Simulation summary

| Formula | Space group | System | expt. | Method | Result |
|---|---|---|---|---|---|
| In2AgAsS2 | I-4m2, no. 119 | - | - | evGW@r2SCAN | computed smallest valence-to-conduction band gap at the same k-point 0.699 eV |
| hexagonal gallium phosphide | - | - | GaP (P63mc): band gap 2.19 eV (nanostructure, film, 10 K, photoluminescence excitation) | DFT (LDA) | computed smallest valence-to-conduction band gap at the same k-point 1.286 eV |
| ZnMg3O4 | P4/nmm, no. 129 | - | - | DFT-HSE06 | computed smallest valence-to-conduction band gap at the same k-point 5.284 eV |
| TiSSe | Pmn2_1, no. 31 | at the lattice parameters of SnSSe | - | mTASK | computed smallest valence-to-conduction band gap at the same k-point 1.067 eV |
| AgCsSe | P4/nmm, no. 129 | - | - | DFT-HSE06 | computed smallest valence-to-conduction band gap at the same k-point 1.643 eV |
| alpha-tin monosulfide | Pnma, no. 62 | biaxially strained by -2.4% in the (010) plane | unstrained SnS (Pnma): smallest direct gap 1.23 eV (20 K, photoreflectance) | DFT-HSE06 | computed smallest valence-to-conduction band gap at the same k-point 1.525 eV |
| Rb3InH6 | Fm-3m | - | - | DFT-HSE06 | computed smallest valence-to-conduction band gap at the same k-point 3.280 eV |
| Mg2SnSiN4 | I-42m | at 2 GPa | - | TASK | computed smallest valence-to-conduction band gap at the same k-point 3.076 eV |
| SrZrO2Se | P4mm | - | - | PBE0-1/3 | computed smallest valence-to-conduction band gap at the same k-point 5.363 eV |
| LiSrP | P63/mmc | on the lattice of LiBaP | - | M11-L | computed smallest valence-to-conduction band gap at the same k-point 1.400 eV |
| 3C-SiC | F-43m | +1% biaxial strain in the (111) plane, other dimensions held | unstrained SiC (cubic, F-43m): smallest direct gap 6.0 eV (300 K) | MGGAC | computed smallest valence-to-conduction band gap at the same k-point 5.291 eV |
| AgRbO2 | C2/c, no. 15 | - | - | DFT-HSE06 | computed smallest valence-to-conduction band gap at the same k-point 3.164 eV |
| Be2LiNaP2 | P-3m1, no. 164 | at the lattice parameters of NaLiBe2As2 | - | DFT-r2SCAN | computed smallest valence-to-conduction band gap at the same k-point 2.435 eV |
| Au2BaO4 | I4_1/a, no. 88 | +2.4% strain along [001], no Poisson relaxation | - | DFT-HSE06 | computed smallest valence-to-conduction band gap at the same k-point 2.938 eV |
| Al3As2Sb | P3m1 | +2% biaxial strain in the (0001) plane, other dimensions held | - | WC | computed smallest valence-to-conduction band gap at the same k-point 0.459 eV |
| AlScCs2Te4 | C2, no. 5 | +3% (001) biaxial strain, out-of-plane dimension fixed | - | DFT-r2SCAN | computed smallest valence-to-conduction band gap at the same k-point 2.312 eV |
| HgCs2GeSe4 | I-42m, no. 121 | -1.2% uniaxial deformation along [110] | - | DFT-HSE06 | computed smallest valence-to-conduction band gap at the same k-point 2.575 eV |
| Cd3HgS4 | R3m | - | - | DFT-r2SCAN | computed smallest valence-to-conduction band gap at the same k-point 0.877 eV |
| Sr2SbSnP | P2_1/m, no. 11 | at the lattice parameters of Sr2SbSnAs | - | evGW@r2SCAN | computed smallest valence-to-conduction band gap at the same k-point 1.496 eV |
| scandium(III) sulfide | C2/m, no. 12 | - | Sc2S3 (Fddd): band gap 2.8 eV | M08-HX | computed smallest valence-to-conduction band gap at the same k-point 4.922 eV |
| Ruddlesden-Popper Ba2SnO4 | I4/mmm | +0.5% uniaxial strain along [001] | - | TPSS | computed smallest valence-to-conduction band gap at the same k-point 3.364 eV |
| CsAuF6 | R-3m | -1% biaxial strain in the (0001) plane | - | DFT-HSE06 | computed smallest valence-to-conduction band gap at the same k-point 4.739 eV |
| KC | Immm | - | - | DD-r2SCANH | computed smallest valence-to-conduction band gap at the same k-point 6.532 eV |
| LaLuO3 | Pnma | +2% uniaxial strain along [100] | LaLuO3 (Pnma): optical gap 5.6 eV (at an unstated temperature, on a single crystal) | DFT-PBEsol | computed smallest valence-to-conduction band gap at the same k-point 4.066 eV |
| TiGe3O8 | C2/m | on the lattice of SnGe3O8 | - | LMBJ | computed smallest valence-to-conduction band gap at the same k-point 3.355 eV |
| RbAsS2 | Cc, no. 9 | biaxially strained by -1% in the (010) plane | - | M06-SX | computed smallest valence-to-conduction band gap at the same k-point 3.090 eV |
| HfTe2 | P63mc | +2% biaxial strain in the (0001) plane, other dimensions held | - | DFT-HSE06 | computed smallest valence-to-conduction band gap at the same k-point 1.190 eV |
| LuRb2SbTe4 | P2/m, no. 10 | - | - | MGGAC | computed smallest valence-to-conduction band gap at the same k-point 1.807 eV |
| Nb2NaLiO6 | Pmm2, no. 25 | - | - | DFT-HSE06 | computed smallest valence-to-conduction band gap at the same k-point 3.334 eV |
| NbSc2KO6 | R3, no. 146 | - | - | DD-RSH-CAM | computed smallest valence-to-conduction band gap at the same k-point 6.524 eV |
| Al2Cu2SeS3 | C2, no. 5 | -1% uniaxial deformation along [010] | - | DFT-HSE06 | computed smallest valence-to-conduction band gap at the same k-point 2.881 eV; elastic strain energy 0.361 meV atom⁻¹; σ_uniaxial (tensile > 0) -0.595 GPa |
| ScGaAlN3 | I4mm | +4.5% biaxial strain in the (110) plane | - | DFT-r2SCAN | computed smallest valence-to-conduction band gap at the same k-point 1.269 eV |